First-principles data

r²SCAN+SOC gives a neutral iridium vacancy in Ga3IrTa2 (P63/mmc, hexagonal) (36-atom cell) (remark: doubtful: the average over energy may be far from the value at the Fermi level itself, and can even change the other way) a DOS near EF (about ±0.4 eV) of 0.465 states/eV per atom.
r²SCAN-L gives In15HfPt24 (P-6m2, hexagonal) a DOS near EF (about ±0.4 eV) of 0.251 states/eV per atom.
rVV10 predicts that LaHCl2 (R3m, rhombohedral) has a G_VRH of 17.89 GPa, a Hill-averaged Young's modulus of 44.71 GPa, a second-order elastic constant C11 of 95.42 GPa, a second-order elastic constant C12 of 25.55 GPa and a second-order elastic constant C13 of 12.37 GPa.
DFT-LDA gives Ti4SiC2S (P-6m2) (remark: doubtful: it includes the strain energy of another functional's geometry) a heat of formation of -1.2 eV per atom.
r2SCAN meta-GGA gives an aluminum dopant on a silicon site in Ag2SrGeSi (I4mm, tetragonal) (1 in 5) a DOS near EF (about ±0.4 eV) of 0.327 states/eV per atom.
MACE-MPA-0 (machine-learned potential) gives a PtSbSe(010) slab (Pmn21, orthorhombic) (10.3 Å film) a surface energy σ of 1.1 J m-2.
GGA-PBEsol gives a tungsten dopant on a chromium site in CrLa2CaO6 (R-3, rhombohedral) (1 in 4) a DOS near EF (about ±0.4 eV) of 0.269 states/eV per atom, a spin polarisation in the vicinity of the Fermi level of 99.94 %, a total magnetic moment per cell of 8 μB and a highest spin moment of any atom of 2.181 μB.
GGA-PBEsol predicts that Ni3CoNb2 (P63/mmc, hexagonal) has a heat of formation of -0.2 eV per atom.
OFR2 gives Al3Ru4Mo (P4/mmm, tetragonal) a DOS near EF (about ±0.4 eV) of 0.431 states/eV per atom.
GGA-PBEsol gives a RbO4Br(100) slab (Pnma, orthorhombic) (4.7 Å film) a CBM depth below vacuum of 3.7 eV.
GGA-PBEsol gives Co4Ir3 (R3m, rhombohedral) a volume per atom of 12 A^3/atom.
HSE06 hybrid DFT predicts that BaIrAs2 (Cmcm) has a computed energy band gap of 0.0 eV.
HSE06 hybrid DFT gives an InPd7Ge2(100) slab (I4/mmm, tetragonal) (6.0 Å film) a computed energy band gap of 0.0 eV.
GGA-PBEsol predicts that Bi substituting for Sn in AuSn2 (C2/c) (1 in 16) has a DOS near EF (about ±0.4 eV) of 0.431 states/eV per atom.
r2SCAN meta-GGA predicts that SrP2 (P21/c) has a lattice constant a of 6.152 Å, a unit cell dimension b of 11.95 Å and a cell parameter along the c axis of 7.499 Å. In experiments on it, a = 6.12, b = 11.818, c = 7.441 Å (on the paper's own axes).
HSE06 hybrid DFT gives a MnScGe(10-10) slab (P-62m, hexagonal) (11.3 Å film) (remark: doubtful: it includes the strain energy of another functional's geometry) a surface energy σ of 1.6 J m-2.
r2SCAN meta-GGA gives a Cs2GeCl5Br(100) slab (I4mm, tetragonal) (7.3 Å film) an ionization potential (IP) of 7.0 eV.
EAM (force field) gives CoW (R-3m, rhombohedral) a volume per atom of 14 A^3/atom.
HSE06 hybrid DFT predicts that Y4SeS3Te2 (C2, monoclinic) has a computed energy band gap of 2.5 eV.
GGA-PBEsol gives Al5Ni4Ru (P4/mmm, tetragonal) a DOS near EF (about ±0.2 eV) of 0.464 states/eV per atom, a G_VRH of 87.71 GPa, a Hill-averaged Young's modulus of 226.3 GPa, a second-order elastic constant C11 of 245.3 GPa, a second-order elastic constant C12 of 143.4 GPa and a second-order elastic constant C13 of 146.2 GPa.
HSE06+D3(BJ) predicts that an iodine dopant on a sulfur site (site 2 of 3) in As2S5 (C2/c, monoclinic) (1 in 20) (remark: doubtful: it includes the strain energy of another functional's geometry) has a substitution energy E_sub of 0.3 eV.
BEEF-vdW predicts that Ge substituting for Al (site 1 of 2) in In2GaAl3Sb6 (P1) (1 in 9) (remark: doubtful: it includes the strain energy of another functional's geometry) has a substitution energy E_sub of 0.9 eV.
r2SCAN meta-GGA gives a Rh3Ir(111) slab (Pm-3m, cubic) (4.4 Å film) a workfunction of 5.3 eV.
HSE06+D3 gives a 2D slab of SnMgSi2O6 (R3, rhombohedral) (2 layers) an electron effective mass m* of 1.04 m₀.